Calculated properties

KCuF$_6$ (R$\bar{3}$, rhombohedral) by PBEsol (remark: doubtful: two programs disagree under PBEsol) → Poisson's ratio from the Hill-averaged bulk and shear moduli 0.354
MnGeO$_3$ (manganese metagermanate) (C2/c, monoclinic), ferromagnetically ordered by PBEsol → mean atomic volume 12 Å³ per atom; vs measured: MnGeO3 (Pbca): volume 12.07 Å³/atom (diffraction)
Sr$_2$Pt$_4$Si$_3$ (I$\bar{4}$m2, tetragonal) by r2SCAN → mean atomic volume 20 Å³ per atom
ordered V$_2$Al$_{0.5}$Ga$_{0.5}$ (Cmmm, orthorhombic) by PET-OMat-S (machine-learned potential) → compression modulus 152 GPa
YHfFe$_2$CGe$_2$ (Cm, monoclinic) by SG4 → DOS near E$_F$ (about ±0.2 eV) 0.507 states/eV per atom
Sr$_3$SnSe (Pm$\bar{3}$m, cubic) by HSE06 → calculated minimum vertical band gap 0.343 eV
Mg$_2$ZnSe$_2$Te (I$\bar{4}$m2, tetragonal), [100]–[001] shear strain: +1.12% by GW (G0W0@r²SCAN) → calculated minimum vertical band gap 3.219 eV
Pb$_3$SeTe$_2$ (P$\bar{3}$m1, trigonal) by PET-OMAD-S (machine-learned potential) → compression modulus 43 GPa
Ag$_4$TiTe$_4$ (I$\bar{4}$2m, tetragonal) by r2SCAN → mean atomic volume 29 Å³ per atom
FeNiTi$_2$O$_6$ (R3, rhombohedral) by SCAN+rVV10 → maximum local spin moment 3.680 μ_B
TaRuCoGa (F$\bar{4}$3m, cubic), +2% biaxial strain parallel to (111) by PBEsol+SOC → calculated bandgap 0.0 eV
ScTiFe2C (P4/mmm) by PBEsol (remark: doubtful) → DOS near E$_F$ (about ±0.2 eV) 1.284 states/eV per atom
Cu9Zn2Ge (P4/mmm) by optB88-vdW → DOS near E$_F$ (about ±0.4 eV) 0.283 states/eV per atom
monoclinic RbK2Tl3I6 (#12) by MS2 → m$_e$* 0.46 m0
Sr$_6$AsP$_2$At$_3$ (C2/m, monoclinic), uniaxial [100] strain of +2% by r2SCAN → distance from phosphorus to the furthest atom in its first coordination sphere 3.083 Å, average transverse strain -0.486 %
MgSc2Co (P4/mmm) by PBEsol → DOS near E$_F$ (about ±0.2 eV) 0.737 states/eV per atom, mean Fermi velocity ⟨v$_F$⟩ 3.493 10⁵ m/s, spin polarization around the Fermi energy -1.80 %, maximum local spin moment 0.542 μ_B